With DFT (PBEsol), we obtain for monoclinic Na<sub>4</sub>PbO<sub>3</sub> (Cc, #9) a V/N of 17.2 A^3/atom. Calculations on cubic Ca<sub>3</sub>SiS (Pm-3m, #221) with DFT (PBE) yield a formation enthalpy of -0.81 eV per atom. With PET-MAD-S 1.6+D3(BJ) (machine-learned potential), we obtain for rhombohedral ordered RuGe<sub>0.25</sub>Si<sub>0.75</sub> (R3, #146) (+1.2% biaxial strain in the (11-20) plane) (remark: without LO-TO splitting) a highest Γ-point phonon frequency of 408 cm^-1. Calculations on tetragonal LaSc<sub>2</sub>S<sub>4</sub>Br (P4/mmm, #123) with MACE-MPA-0 (machine-learned potential) yield a C<sub>44</sub> of 7.32 GPa, a Poisson's ratio (Hill) of 0.367, a polycrystalline longitudinal sound velocity of 4.962 km s⁻¹, an aggregate shear-wave velocity V<sub>S</sub> of 2.272 km s⁻¹ and a θ<sub>D</sub>^el of 245.1 K. With PET-OMAD-S (machine-learned potential), we obtain for hexagonal ordered Na<sub>0.5</sub>Li<sub>0.5</sub>S (P6<sub>3</sub>/mmc, #194) a lowest optical-branch frequency at the BZ center (negative for an imaginary mode) of -45.34 cm^-1. With r2SCAN meta-GGA, we obtain for CsRbYTlCl6 (F-43m) (on the lattice of CsRbScTlCl6) a calculated minimum direct band gap of 3.899 eV. Calculations on a two-dimensional crystal of ordered In<sub>0.5</sub>Ga<sub>0.5</sub>S with HSE06@PBE (remark: doubtful) yield an electron affinity χ of 4.14 eV. With DFT (PBEsol), we obtain for triclinic TeSe<sub>5</sub> (P1, #1) (-1% uniaxial strain along [001]) a lattice parameter a of 4.086 Å, a b lattice parameter of 6.649 Å, a c-axis lattice parameter of 6.600 Å, a ρ of 5.732 g cm⁻³, an average distance from each atom to its closest neighbor of 2.488 Å and a minimum first-shell distance around Se of 2.447 Å. With PBE+D3(BJ), we obtain for rhombohedral GeCrTe<sub>3</sub> (R-3, #148) a largest single-site spin moment (m<sub>max</sub>) of 2.804 μB. When it is measured, the ordered moment is 3 μB (layered van der Waals crystal, ferromagnetic, single crystal, for Cr, 10 K, magnetization). Calculations on rhombohedral YAlO<sub>3</sub> (R3m, #160) with HSE06@PBE yield a calculated bandgap energy of 3.55 eV. With AM05, we obtain for monoclinic ordered InP<sub>0.2</sub>As<sub>0.8</sub> (Cm, #8) (-4.5% biaxial strain in the (001) plane, other dimensions held) an E(ε) − E(0) of 51.23 meV/atom and an average in-plane stress (tensile positive) of -7.162 GPa. Calculations on monoclinic AuSc2NaO4 (C2/m) (-2.4% strain along [100], no Poisson relaxation) with DFT (PBE) yield an E(ε) − E(0) of 8.167 meV/atom and a stress along the uniaxial loading direction (positive for tension) of -7.456 GPa. Calculations on trigonal LiCu<sub>3</sub>In<sub>2</sub> (P-3m1, #164) with PET-MAD-S 1.6 (machine-learned potential) (remark: without LO-TO splitting) yield a highest Γ-point phonon frequency of 314 cm^-1. With MACE-MPA-0+D3(BJ) (machine-learned potential), we obtain for monoclinic TiSiN<sub>2</sub>O (Cc, #9) (+1.2% biaxial strain in the (001) plane) (remark: doubtful: it relaxed to a cell whose proportions differ from the given one's by over 8%) an E(ε) − E(0) of 2.900 meV/atom and an average in-plane stress (tensile positive) of 2.867 GPa. Calculations on tetragonal PbAl<sub>2</sub>ZrO<sub>6</sub> (I-42m, #121) (at 20 GPa) with CHGNet 0.3.0+D3(BJ) (machine-learned potential) yield a V/N of 9.6 A^3/atom. With PET-OMat-S (machine-learned potential), we obtain for monoclinic Ta<sub>3</sub>NiSi<sub>4</sub> (Pm, #6) a B<sub>0</sub> of 176 GPa.